C24H24I2S2Si2 (space group P-1) by HSE06 hybrid DFT => calculated Eg^dir 1.94 eV, calculated electronic band gap Eg with SOC included 1.75 eV, calculated smallest same-k valence-to-conduction gap with SOC 1.94 eV
InTaF6 (space group P1) by r2SCAN meta-GGA => n(In 5s) per atom summed over filled states 1.9, centroid of the occupied In 5s PDOS (E_VBM = 0) -0.57 eV, n(In 5p) per atom summed over filled states 0.3, centroid of the occupied In 5p PDOS (E_VBM = 0) -4.64 eV, n(Ta 5d) per atom summed over filled states 2.0, centroid of the occupied Ta 5d PDOS (E_VBM = 0) -5.62 eV
Ca2AuSb (space group P4/mmm) by r2SCAN+rVV10 => DOS at EF 0.27 per eV per atom
NaSr2CrF8 (space group P2_1/c) by r2SCAN+U => electric field gradient Vzz at Na -1.03 ×10²¹ V/m², sodium electric field gradient (EFG) asymmetry parameter 0.30, Na quadrupolar coupling constant CQ (absolute value) 2.60 MHz, highest-frequency Na NQR line 1.32 MHz, electric field gradient Vzz at Cr 1.24 ×10²¹ V/m², chromium electric field gradient (EFG) asymmetry parameter 0.91
Sc4Si2N (space group I4/mmm) by r2SCAN meta-GGA => DOS at EF 0.73 per eV per atom
YPd8 (space group I4/mmm) by r2SCAN meta-GGA => avg. Bader vol. (Y) 12.7 Å^3, avg. Bader vol. (Pd) 16.3 Å^3
Li2RaSe2 (space group I4/mmm) by r2SCAN shifted to the HSE06 gap => refractive index for 589 nm light polarised normal to the c axis 2.33, nc(589 nm) 2.35
CaN2 (space group I4/mmm) by r2SCAN meta-GGA => K0 87 GPa; vs experiment: bulk modulus = 89 GPa (298 K, synchrotron powder XRD in a diamond-anvil cell)
Mg2Cu9In (space group R-3m) by r2SCAN meta-GGA => nearest-neighbour spacing d(Cu–Cu) 2.42 angstrom, Cu–In nearest-neighbor distance 2.82 angstrom, Mg–Cu nearest-neighbor distance 2.82 angstrom
Al2IrO6 (space group P4_2/mnm) by r2SCAN meta-GGA => highest spin moment in any atom-centred sphere 0.34 Bohr magnetons, energy of the lowest competing magnetic order relative to the lowest altermagnetic order -32 meV per magnetic atom
Y6Co2Sb (space group Immm) by r2SCAN meta-GGA => cell volume per atom 26 Å³/atom
Tl2SeO4 (space group P212121) by r2SCAN meta-GGA => n(Tl 6s) per atom summed over filled states 1.9, centroid of the occupied Tl 6s PDOS (E_VBM = 0) -2.29 eV, n(Tl 6p) per atom summed over filled states 0.5, centroid of the occupied Tl 6p PDOS (E_VBM = 0) -2.89 eV, n(Se 4p) per atom summed over filled states 1.4, centroid of the occupied Se 4p PDOS (E_VBM = 0) -5.42 eV
KLuMgTe3 (space group Cmcm) by r2SCAN+rVV10 => cell volume per atom 33 Å³/atom
Ag2BiAlS4 (space group Pmn21) by r2SCAN meta-GGA => calculated volume deformation potential of the minimum direct band gap 2.31 eV, bulk modulus (K) 40.8 GPa
CsAcO2 (space group P6_3/mmc) by r2SCAN meta-GGA => n(Cs 5p) per atom summed over filled states 5.9, centroid of the occupied Cs 5p PDOS (E_VBM = 0) -8.05 eV, n(Ac 6d) per atom summed over filled states 1.2, centroid of the occupied Ac 6d PDOS (E_VBM = 0) -1.36 eV, n(Ac 5f) per atom summed over filled states 0.5, centroid of the occupied Ac 5f PDOS (E_VBM = 0) -1.07 eV
Pd5InP (space group P4/mmm) by r2SCAN meta-GGA => ratio of absorption cross-section to particle volume for a small sphere suspended in water at wavelengths of 400 to 700 nm 17 μm²/μm³, ratio of absorption cross-section to particle volume for a small sphere suspended in water at wavelengths of 700 to 1350 nm 3.9 μm²/μm³